Ni2Yb3Si2 (space group R-3m); DFT-r2SCAN; formation energy -0.58 eV/atom
NiLiF4 (space group P21/c); r2SCAN+U (remark: the magnetic order is undecided); net spin moment 0.17 μB per atom
NiNb2N2 (space group I4/mmm); DFT-r2SCAN; net spin moment 0.00 μB per atom
Ti2W3SiC4 (space group P-6m2); DFT-PBE; cell volume per atom 11.3 A^3/atom
RbYTe4 (space group P4/nbm); r2SCAN+rVV10; formation energy -1.11 eV/atom
Ta4ZrC5 (space group I4/m); DFT-PBE; density 12.62 g/cc; formation energy with respect to competing phases 5 meV atom⁻¹; E_coh per atom 8.47 eV/atom; DOS at E_F 0.30 per eV per atom
ZrLi2Cl6 (space group R-3); diffusion Monte Carlo on cohesion (with LDA's fixed nodes); diffusion Monte Carlo cohesive energy 4.03 eV/atom
Ir2Te3 (space group Pbcn); r2SCAN+rVV10; density 11.46 g/cc; formation energy with respect to competing phases 43 meV atom⁻¹; E_coh per atom 4.80 eV/atom; DOS at E_F 0.07 per eV per atom
RuMnRe (space group Amm2); DFT-r2SCAN; largest atomic magnetic moment 3.27 Bohr magnetons; saturation magnetisation μ_0M_s 0.00 T; spin polarization ratio at the Fermi energy (absolute value) 0.0 %; energy of the lowest non-ferromagnetic order relative to the ferromagnetic state -283.7 meV per magnetic atom
NiBeI (space group P4/nmm); r2SCAN+rVV10; formation energy 0.20 eV/atom
AlSbI6 (space group C2/m); DFT-HSE06; computed energy gap 2.68 eV
NaH2P3O6F6 (space group C2/c); r2SCAN+rVV10; net spin moment 0.00 μB per atom
Ni12CaB6 (space group R-3m); DFT-PBE; cell volume per atom 10.2 A^3/atom; vs experimental value: volume 10.22 Å³/atom (diffraction)
K2SiN2 (space group Ibam); DFT-HSE06; computed energy gap 3.06 eV
Cd4Pt3Na (space group P4/mmm); DFT-r2SCAN; density 12.36 g/cc; E_coh per atom 3.12 eV/atom; DOS at E_F 0.28 per eV per atom
V2O4H (space group Pm); r2SCAN+U+rVV10; cell volume per atom 8.9 A^3/atom
NiOsAs4 (space group P2/m); DFT-r2SCAN; net spin moment 0.00 μB per atom
RuFeRa3O7 (space group I4mm); DFT-r2SCAN (remark: the magnetic order is undecided); largest atomic magnetic moment 3.63 Bohr magnetons; saturation magnetisation μ_0M_s 0.00 T; spin polarization ratio at the Fermi energy (absolute value) 0.0 %; energy of the lowest non-ferromagnetic order relative to the ferromagnetic state -20 meV per magnetic atom
AuCu4Tb (space group F-43m); DFT-PBE (remark: 4f moments left out); net spin moment 0.00 μB per atom
AlSeCl (space group Pnnm), gap: G0W0, wavelength: 589, thickness: 500; r2SCAN+rVV10 with independent particles and G0W0's gap, at long wavelengths; index of refraction n(λ → ∞) at the independent-particle level 1.92; independent-particle birefringence Δn in the long-wavelength limit 0.078
FePb3As8O24 (space group P2/m); r2SCAN+U+rVV10; density 6.39 g/cc; formation energy with respect to competing phases 27 meV atom⁻¹
PtErSi (space group P-62m); DFT-PBE; cell volume per atom 18.0 A^3/atom
Mn3Li4K2S6 (space group Cmm2); DFT-r2SCAN; computed energy gap 1.86 eV
CuLi3S2 (space group Ibam); r2SCAN+rVV10; cell volume per atom 15.8 A^3/atom